DFT results

marokite (Mn2CaO4); LDA; calculated band gap: 1.11 eV
Au2Zr in I4/mmm; HSE06; volume: 18.6 Å³ per atom
MnPb2O4 in P-421c; PBE0; volume: 15.2 Å³ per atom [measured: volume 14.98 Å³/atom (diffraction)]
TbPO4 in I41/amd; PBEsol (remark: without LO-TO splitting); highest zone-center phonon frequency: 1035 cm⁻¹ [measured: highest zone-centre phonon 1049 cm⁻¹ (zircon, single crystal, 298 K, highest Raman-active mode, B1g internal; 11 of 12 expected Raman modes observed, polarized Raman)]
monoclinic B2S3 in P21/c; revPBE+D3; lattice constant a: 3.757 Å; lattice constant b: 10.637 Å; lattice constant c: 18.550 Å; cell angle β: 99.74 degrees
brucite Mg(OH)2 in P-3m1; PET-OMATPES (a learned potential that was trained on r²SCAN), at its own relaxed structure and not DFT's; formation energy: -1.86 eV per atom [measured: formation enthalpy -924.2 kJ/mol (298 K, crystalline)]
ZnBaF4 in Cmc21; optB88-vdW, Reuss's bound, as under hydrostatic pressure; bulk modulus: 55 GPa
perovskite FeYO3; PBE+U (remark: the highest of several in any direction); LO phonon at Γ: 608 cm⁻¹
alpha-Rh2O3; RPBE; formation energy: -0.51 eV per atom [measured: Rh2O3 (phase not stated): formation enthalpy -91.5 kcal/mol (298 K)]
LiH in Fm-3m; LAK; volume: 8.1 Å³ per atom [measured: volume 8.16 Å³/atom (diffraction)]
defect chalcopyrite Ga2HgSe4; HSE06; volume: 26.3 Å³ per atom
Ru2MnGe in Fm-3m; HSE06; lattice constant a: 5.977 Å [measured: a = 5.985 Å (L21, 298 K)]
cubic Y2O3 in Ia-3; rev-vdW-DF2; formation energy: -3.78 eV per atom [measured: formation enthalpy -455.4 kcal/mol, or -3.95 eV/atom (cubic, 298 K)]
alpha-USi2; rev-vdW-DF2; lattice constant a: 3.890 Å; lattice constant c: 14.173 Å [measured: a = 3.98 Å (X-ray diffraction)]
WOCl4 in I4; PBE+D3 (remark: D3 may have made this false; the highest polar mode's); TO phonon at Γ: 791 cm⁻¹
OsO4 in C2/c; r²SCAN+rVV10; lattice constant a: 9.172 Å; lattice constant b: 4.332 Å; lattice constant c: 8.329 Å; cell angle β: 116.58 degrees
cubic perovskite CoRbF3; r²SCAN+rVV10; lattice constant a: 4.089 Å [measured: a = 4.141 Å]
B1 RbCl; BLYP; volume: 39.5 Å³ per atom [measured: volume 35.63 Å³/atom (diffraction)]
Al5Co2 in P63/mmc; HSE06+D3; formation energy: -0.35 eV per atom [measured: formation enthalpy -70 kcal/mol (hexagonal)]
zircon-type VHoO4; r2SCAN; elastic constant C33: 334 GPa; elastic constant C44: 50.7 GPa; elastic constant C66: 19.6 GPa [measured: C33 310.5 GPa, C44 48.5 GPa, C66 16.07 GPa]
Tl6SeI4 in P4/mnc, using the r2SCAN-rVV10 relaxed structure; HSE06 with spin-orbit coupling; calculated band gap: 1.66 eV [measured: band gap 1.86 eV (tetragonal, direct)]
V2CaO6 in C2/m, at the r2SCAN geometry; HSE06; calculated band gap: 4.50 eV
MgGa2S4 in C2/c; BLYP; formation energy: -0.95 eV per atom
BiNaCs2Cl6 in Fm-3m, using the r2SCAN-rVV10 relaxed structure; QSGW with the vertex; calculated band gap: 6.38 eV [measured: optical gap 3.42 eV (UV-vis absorption)]
rock-salt YSb in Fm-3m; LAK; volume: 31.3 Å³ per atom [measured: volume 29.28 Å³/atom (diffraction)]
tetragonal TiPbO3 in P4mm; optB86b-vdW; calculated least direct gap: 2.28 eV
Pt2B in P63/mmc; MS2; volume: 12.5 Å³ per atom
In2Li2SiSe6 in Cc; optB88-vdW; formation energy: -0.77 eV per atom
Sn4Ni3 in C2/m; PBE+D3; elastic constant C33: 179 GPa; elastic constant C44: 67.9 GPa; elastic constant C66: 50.2 GPa
V4Ba2Te3O18 in C2/c; rVV10; lattice constant a: 20.150 Å; lattice constant b: 5.601 Å; lattice constant c: 14.836 Å; cell angle β: 98.98 degrees
Tl2TeBr6 in P4/mnc; PBEsol; volume: 32.0 Å³ per atom [measured: volume 33.10 Å³/atom (diffraction)]
CsCl-type CsI, using the r2SCAN-rVV10 relaxed structure; r2SCAN (remark: of the electrons alone, at long wavelengths); refractive index: 1.79; birefringence: 0.000 [measured: refractive index 1.8 (298 K, Tl-activated)]